Sc$_5$AlN$_6$ [Cmmm], neutral interstitial Li, pure-element reservoirs, 24-atom supercell | r2SCAN+rVV10 (remark: doubtful: it includes the strain energy of another functional's geometry) | formation energy: 2.72 eV
ScIn$_4$N$_5$(100) surface [I4/m], 14.6-Å-thick slab | DFT (r2SCAN) | specific surface energy: 1.30 J/m2
LaPd$_2$Sn$_2$(100) surface [C2/m], 8.4-Å-thick slab | DFT (PBEsol) | mean density of states in a window of roughly ±0.2 eV centred on E$_F$: 0.819 states/eV per atom
TaNbAs$_2$ [Pc] | DFT (r2SCAN) | G$_{VRH}$: 100.5 GPa | polycrystalline Young's modulus (Hill): 254.1 GPa | ν$_H$: 0.264 | polycrystalline longitudinal sound velocity: 5.577 km s⁻¹ | transverse sound velocity v$_t$ of the polycrystalline aggregate: 3.159 km s⁻¹ | Debye temperature from elastic constants: 403.1 K
iron dititanate [P-1], S on the O site (next to 2 Fe and 2 Ti), 1 out of 20 | hybrid DFT (HSE06) (remark: doubtful) | calculated widest gap in the density of states around E$_F$: 1.689 eV
HgGa$_2$Se$_2$ [C2/m] | AK13 | calculated electronic band gap: 2.13 eV
tetragonal scheelite bismuth orthovanadate(101) surface, 14.0-Å-thick slab | DFT (r2SCAN) | electron affinity: 3.60 eV
Ru$_2$PtGa$_3$, (010)-oriented film, approx. thickness: 13 Å, orientation: {110} (parent cubic basis), substitution: Ir for outermost Ru | DFT-LDA | mean density of states in a window of roughly ±0.2 eV centred on E$_F$: 0.270 states/eV per atom
ZrAuGe$_2$ [C2/m] | DFT (r2SCAN) | a-axis length: 5.533 angstrom | lattice constant b: 5.533 angstrom | c: 9.866 angstrom
thortveitite-type scandium pyrogermanate, In on the Ge site, 1 out of 6 | DFT (PBEsol) | calculated widest gap in the density of states around E$_F$: 3.811 eV | calculated electronic gap between occupied and empty levels: 0.000 eV
Ca$_3$Zn$_4$ [Immm] | optB88-vdW | ΔH$_f$: -0.31 eV/atom
CoNiCu6 [P3m1], (11-20) surface, 5.0 Å film | DFT (PBEsol) | magnetic moment: 0.26 μ_B/atom
Mn3Cr5Co [Imm2] | DFT (r2SCAN) (remark: doubtful) | ΔH$_f$: 0.17 eV/atom
TiCuAl [P-6m2] | PET-OMat-S (machine-learned potential) | C$_{44}$: 66.47 GPa | ν$_H$: 0.249 | polycrystalline longitudinal sound velocity: 6.269 km s⁻¹ | transverse sound velocity v$_t$ of the polycrystalline aggregate: 3.623 km s⁻¹ | Debye temperature from elastic constants: 486.6 K
W2MoN3 [P-6m2], (11-20) surface, 4.3 Å film | DFT (PBEsol) | calculated electronic band gap: 0.00 eV
Ge$_2$ZrF$_8$ [C2/m], Cl on the F site (site 3 of 3), 1 out of 32 | r2SCAN+rVV10 (remark: doubtful: the cells may differ in a second way, such as a distortion that only some of them made, so their differences needn't come from the stated change) | average distance from the dopant site to its 2 nearest neighbors: 2.665 angstrom | volumetric strain based on volume per atom: 2.251 %
PtTe2 [P63mc], sheet, 4 layers | r2SCAN+D3(BJ) (remark: doubtful) | electron work function: 4.37 eV; vs expt.: PtTe2 (1T, P-3m1): work function = 4.65 eV (single crystal, (001) face, ultraviolet photoelectron spectroscopy)
cesium silver indium chloride [I4/mmm], Se on the Cl site, 1 out of 18 | hybrid DFT (HSE06) | energy of substitution: 2.94 eV
Hg$_2$Zn$_3$Se$_5$(100) surface [Imm2], 8.2-Å-thick slab | DFT-LDA | ionization potential: 5.76 eV
KNa$_2$VO$_4$(100) surface [I-42m], 11.5-Å-thick slab | DFT (r2SCAN) | electron affinity: 2.54 eV
Mg4NiAu2 [R-3m], (10-10) surface, 5.2 Å film | DFT (PBEsol) | mean density of states in a window of roughly ±0.2 eV centred on E$_F$: 0.477 states/eV per atom
Ba$_2$MgAu, (110)-oriented film, around 8 Å in thickness, indices relative to the ordered structure's axes, outermost Au exchanged for Ni | hybrid DFT (HSE06) | calculated electronic band gap: 0.00 eV
SrAg4Zn [P3m1], Y substituting for Sr, 1 in 9 | DFT (r2SCAN) | energy of substitution: 0.28 eV
ZrTiSi2 [Pmn21], (100) surface, 5.6 Å film | MACE-MPA-0 (machine-learned potential) | specific surface energy: 1.88 J/m2